Computed values

| Formula | Space group | Method | Remark | Result | experiment |
|---|---|---|---|---|---|
| CoGa$_{3}$ | P4$_{2}$/mnm | revPBE+D3 | - | volume 15 Å³/atom | volume 15.33 Å³/atom (diffraction) |
| full-Heusler Ru$_{2}$VSi | - | revTPSS | in its own antiferromagnetic order | magnetic moment 0.0 μB/atom | - |
| HoFeO3 | Pnma | HSEsol | - | volume 11 Å³/atom | volume 11.22 Å³/atom (diffraction) |
| Tl$_{2}$CeP$_{2}$S$_{7}$ | P2$_{1}$/c | DFT-r2SCAN | - | spin moment of Ce 0.99 μB | - |
| Cu$_{2}$CoSnS$_{4}$ | I$\bar{4}$2m | DFT-PBEsol | - | lattice constant a 5.325 Å; lattice constant c 10.482 Å | a = 5.399 Å (tetragonal) |
| inverse spinel MgFe$_{2}$O$_{4}$ | Imma | PBE0 | - | spin moment of Fe 3.99 μB | MgFe2O4 (spinel, Fd-3m): ordered moment 2.48 μB (for Fe, Fe3+ on octahedral B site, 14 mol% Mg on A sites, neutron diffraction) |
| Ca$_{4}$GdO(BO$_{3}$)$_{3}$ | Cm | RPBE | - | spin moment of Gd 6.79 μB | - |
| EuIrGe$_{3}$ | I4mm | revPBE+D3 | - | lattice constant a 4.372 Å; lattice constant c 10.021 Å | a = 4.43, c = 10.041 Å (tetragonal BaNiSn3-type, powder XRD) |
| KBO2 | R-3c | DFT-r2SCAN | - | formation energy -2.5 eV/atom | formation enthalpy -981.6 kJ/mol (298.15 K) |
| CaMn2O4 | Pbcm | SCAN | - | longitudinal speed of sound 7.01 km/s; transverse speed of sound 4.07 km/s; Debye temperature 605 K | - |
| alpha-As$_{2}$Te$_{3}$ | - | RPBE | it relaxed far from the starting structure | formation energy 0.0 eV/atom | formation enthalpy -37.7 kJ/mol (monoclinic, 298.15 K) |
| rock-salt NaCl | Fm-3m | DFT-PBE | - | elastic constant C33 47.3 GPa; elastic constant C44 12.4 GPa; elastic constant C66 12.4 GPa | C44 13 GPa (rock-salt, 298 K), C66 12.8 GPa (single crystal) |
| Ni$_{3}$TeO$_{6}$ | R3 | r2SCAN0 | - | formation energy -1.6 eV/atom | formation enthalpy -1265 kJ/mol, or -1.311 eV/atom (powder, 298 K, transpiration vapour pressure) |
| Ag$_{2}$PdO$_{2}$ | Immm | r2SCAN+rVV10 | - | volume 13 Å³/atom | volume 13.56 Å³/atom (diffraction) |
| bismuthinite (Bi$_{2}$S$_{3}$) | - | optB86b-vdW, Reuss's bound, as under hydrostatic pressure | - | bulk modulus 36 GPa | bulk modulus 36.6 GPa |
| B1 LiCl | - | optB86b-vdW | - | formation energy -2.0 eV/atom | formation enthalpy -408.3 kJ/mol, or -2.116 eV per atom (at 298 K) |